Simulation summary

| Crystal | Space group | System | Theory | Remark | Result | measured |
|---|---|---|---|---|---|---|
| Pt₄Au₃Ag₂Sn₃ | P-3m1 | - | MACE-MPA-0 (machine-learned potential) | without LO-TO splitting | maximum zone-center phonon frequency (no LO-TO splitting) 149 cm⁻¹ | - |
| SrPbTi2O6 | I-42m | - | MACE-MPA-0 (machine-learned potential) | - | average volume per atom 12.4 Å³/atom | - |
| cesium lead bromide (CsPbBr₃) | Amm2 | - | HSE06@PBE | - | calculated energy gap 2.24 eV | - |
| Pb₄GeSeTe₄ | R3m | - | rSCAN | doubtful: it includes the strain energy of another functional's geometry | formation energy per atom -0.39 eV atom⁻¹ | - |
| zinc blende indium phosphide | F-43m | under uniaxial strain of -1.5% in the [110] direction | LDA | without LO-TO splitting | maximum zone-center phonon frequency (no LO-TO splitting) 308 cm⁻¹ | InP (F-43m): highest zone-centre phonon 304 cm⁻¹ (at room temperature, by Raman scattering, on a single crystal) |
| BP | Fm-3m | - | GFN1-xTB (tight binding) | - | D(E) averaged from about 0.2 eV below to about 0.2 eV above EF 0.385 states/eV per atom; avg. Fermi velocity vF 11.15 10⁵ m/s; energy relative to wurtzite 938.9 meV/atom | - |
| VPtS₂Se₂ | P-3m1 | +0.8% (0001) biaxial strain | PBE+D3(BJ) | - | average volume per atom 18.8 Å³/atom | - |
| MoNbN2 | P4/mmm | - | PBEsol | - | D(E) averaged from about 0.2 eV below to about 0.2 eV above EF 0.587 states/eV per atom | - |
| tetragonal zirconia | - | pressurized to 6 GPa | PBE | - | a-axis lattice constant 3.592 Å; unit cell dimension c 5.190 Å; density 6.110 g/cm³; mean nearest-neighbour distance 2.078 Å; minimum first-shell distance around O 2.078 Å; d_max from O to its first coordination shell 2.078 Å | ZrO2 (P42/nmc) at ambient pressure: a = 3.592, c = 5.179 Å (diffraction); ZrO2 (tetragonal, P42/nmc) at ambient pressure: density 6.1 g/cm³ (theoretical density) |
| germanium selenide (GeSe) | - | nanosheet, +0.75% in-plane biaxial strain | PBEsol | without LO-TO splitting | maximum zone-center phonon frequency (no LO-TO splitting) 238 cm⁻¹ | - |
| L12 Fe₃Pt | - | under uniaxial strain of -2% in the [001] direction | PET-OMat-S (machine-learned potential) | - | elastic strain energy 0.557 meV/atom; longitudinal stress in uniaxial tension (+) or compression (−) -0.649 GPa | - |
| FeCoNi | Imm2 | - | PBE | - | a-axis lattice constant 2.474 Å; unit-cell parameter b 3.577 Å; unit cell dimension c 7.574 Å; density 8.595 g/cm³; mean nearest-neighbour distance 2.474 Å; minimum first-shell distance around Fe 2.474 Å | - |
| Sc₂InGaO₆ | Cm | - | SevenNet-l3i5 (machine-learned potential) | - | average volume per atom 12.7 Å³/atom | - |
| Sc₄Ir₇Co | C2/m | under uniaxial strain of +1.6% in the [001] direction | r2SCAN | - | D(E) averaged from about 0.4 eV below to about 0.4 eV above EF 0.786 states/eV per atom | - |
| CrZnSSe | Cm | - | LDA | not the ground state | D(E) averaged from about 0.4 eV below to about 0.4 eV above EF 0.544 states/eV per atom; maximum spin magnetic moment on a single atom 3.727 μ_B | - |
| SrRuSe3 | Pm-3m | - | SevenNet-l3i5 (machine-learned potential) | without LO-TO splitting | maximum zone-center phonon frequency (no LO-TO splitting) 176 cm⁻¹ | - |
| Na₃TaNb₂O₉ | Cmmm | - | SevenNet-0 (machine-learned potential) | - | average volume per atom 12.8 Å³/atom | - |
| Al3NSb2 | P3m1 | -3.6% biaxial strain in the (0001) plane | PBEsol+D3(BJ) | doubtful | DOS at EF 0.418 states/eV per atom | - |
| BaHf₂O₅ | C2/m | under uniaxial strain of +0.75% in the [010] direction | HSE06@PBE | - | calculated energy gap 5.20 eV | - |
| CuAl3 | P4/mmm | - | PBEsol | - | density 4.082 g/cm³; mean nearest-neighbour distance 2.640 Å; a-axis lattice constant 2.778 Å; unit cell dimension c 7.617 Å; d_min(Cu–any atom) 2.594 Å | - |
| La4Ni3B6 | R-3m | - | PBE | - | a-axis lattice constant 5.342 Å; unit cell dimension c 23.62 Å | - |
| rock salt magnesium telluride | - | - | PBE | - | calculated energy gap 0.46 eV | MgTe (F-43m): band gap 3.5 eV (quoted in the Experimental column of Table 1) |
| Na₃BaLuSe₄ | P-43m | under uniaxial strain of +1% in the [001] direction | PBEsol | - | calculated energy gap 2.26 eV | - |
| Hf₂N₂S | P6₃/mmc | -1.5% (0001) biaxial strain | r²SCAN+rVV10 | - | me* 0.42 m0 | - |
| A15 Mo3Ge | Pm-3n | - | optB88-vdW | - | D(E) averaged from about 0.2 eV below to about 0.2 eV above EF 0.535 states/eV per atom | - |
| WSSe | - | nanosheet | PBE0@PBE | doubtful | E_vac − E_VBM 5.62 eV | - |
| zinc metavanadate (ZnV₂O₆) | C2 | +2.4% (001) biaxial strain | PBE | doubtful: this method may have relaxed the cell to another structure than the given one | average volume per atom 14.8 Å³/atom | - |
| W₃MoSe₄Te₄ | Cm | - | optB88-vdW | - | hole effective mass mh* harmonically averaged over directions 1.177 m0 | - |
| SrCaO₂ | R-3m | under uniaxial strain of -1.2% in the [0001] direction | MACE-MPA-0 (machine-learned potential) | - | elastic strain energy 1.133 meV/atom; longitudinal stress in uniaxial tension (+) or compression (−) -1.900 GPa | - |
| K₂BrCl | P4/mmm | - | optB88-vdW | - | calculated minimum direct energy gap 4.400 eV | - |
| In₃GaO₆ | R3 | under biaxial strain of -2.4% in the (0001) plane, other dimensions fixed | SCAN | doubtful | hole effective mass mh* harmonically averaged over directions 2.027 m0 | - |
| cesium zinc trifluoride (CsZnF₃) | Pm-3m | - | r2SCAN | - | average volume per atom 15.0 Å³/atom | - |